Calculated properties

Formula, Symmetry, Case, Method, Remark, Result, observed
TiHf2NbO8, Cmm2, -, PET-OMat-S (machine-learned potential), -, K0 209 GPa, -
HfZrSnS6, P3m1, -, PBE+D3(BJ), -, hole effective mass (harmonic mean over directions) 0.704 m0, -
plumbous iodide, -, atomically thin sheet, PBE, -, average electron effective mass 0.28 m0, -
alpha-quartz GeO2, P3221, -, PBE, -, atomic volume 14.4 Å^3/atom, volume 13.53 Å³/atom (diffraction)
Ca2SbTaO6, I4/m, -, LDA, -, D_calc 6.047 g cm⁻³; mean distance to the closest neighbouring atom 2.086 Å; length of lattice vector a 5.647 Å; cell length c 8.248 Å; average Sb-site bond length (6 nearest neighbors) 2.218 Å, -
SrCdO2, R-3m, with the lattice vectors of SrCaO2, LDA, doubtful, Voigt–Reuss–Hill shear modulus 37.47 GPa; polycrystalline Young's modulus (Hill) 101.0 GPa; Voigt-Reuss-Hill Poisson ratio ν_VRH 0.347; polycrystalline longitudinal elastic wave velocity vl 4.946 km/s; isotropic aggregate VS 2.393 km/s; Debye temperature ΘD from the average sound velocity 326.7 K, -
pyrochlore Pb2Nb2O7, -, "under biaxial strain of -2.4% in the (001) plane, other dimensions fixed", PBE, -, mean distance to the closest neighbouring atom 2.075 Å; shortest Nb–neighbor distance in the first coordination shell 1.982 Å; distance from Nb to its farthest first-shell neighbor 1.998 Å, -
CoNiSi4, R-3m, "uniaxially strained by +1% along [1-100], zero transverse strain", GFN1-xTB (tight binding), -, E_strained − E_unstrained 0.845 meV atom⁻¹; uniaxial stress σ (positive in tension) 1.766 GPa, -